Computed values

crystal, space group, system, functional, shear elastic modulus [GPa], modulus of elasticity [GPa], expt.
C14 TiMn2, -, no spin, r2SCAN, 53, 148, TiMn2 (P63/mmc): Young's modulus = 217 GPa (micro-indentation at room temperature)
RhPb, P63/mmc, -, r2SCAN, 41, 110, -
NaSc(CO3)2, R-3, -, r2SCAN, 35, 88, -
MoP3S2, P-3m1, -, r2SCAN+rVV10, 34, 81, -
CoMnO3(OH), P21, -, r2SCAN+rVV10, 148, 364, -
Rb2PtTe2, Immm, -, r2SCAN+rVV10, 11, 28, -
rock-salt BaO, -, -, r2SCAN, 37, 96, "shear modulus = 36.7 GPa (rock salt, 280 K, adiabatic, Hill average of single-crystal constants, ultrasonic pulse)"
Sc3NiAl5, Imma, -, r2SCAN, 75, 181, -
Cs2FeCrF8, P-62m, -, r2SCAN+rVV10, 22, 56, -
CdGa4Sb4Se, R3m, -, r2SCAN+rVV10, 30, 76, -
AgBiSe2, P-3m1, -, r2SCAN+rVV10, 18, 51, -
Ba3Sn2O5(OH)4, C2/m, -, r2SCAN+rVV10, 54, 138, -
ZrOsP, Pnma, -, PBE, 115, 296, -
SrCrO2, P4/mmm, -, r2SCAN+rVV10, 88.5, 215, -
VCuSi2, P4/nmm, -, r2SCAN, 114, 279, -
WFeSi, Cmcm, no spin, r2SCAN, 152, 392, -
Ba3HgSn2, Pmn21, -, r2SCAN+rVV10, 13, 33, -
LaThS3, R3c, -, r2SCAN+rVV10, 14, 39, -
Hf4ZnC2N, R-3m, -, r2SCAN, 131, 316, -
Ru2SiP, Pmn21, -, r2SCAN, 131, 333, -
UO3, Cmcm, -, r2SCAN+rVV10, 25.7, 67.8, -
pyrite-type OsSe2, -, -, PBE, 106, 261, -
EuRh3B2, P6/mmm, -, r2SCAN, 108, 275, -
LiPdPtZn, I4/mmm, -, r2SCAN+rVV10, 62, 164, -
CaAgAs, P-62m, -, r2SCAN, 41, 101, -
MnO(SO4), Pnma, -, r2SCAN+U, 62.2, 153, -
LaSc2Al6, I41/amd, -, PBE, 48, 119, -
YOs2P2, I4/mmm, -, r2SCAN, 113.1, 281, -
CrVO4-type InPO4, -, -, r2SCAN+rVV10, 59, 148, -
V3Re5B4, P1, -, r2SCAN, 181, 463, -
Zr2CuGa8, P4/mmm, -, r2SCAN, 27.9, 77, -
RbNaSb2O6, P-31m, -, r2SCAN+rVV10, 29, 74, -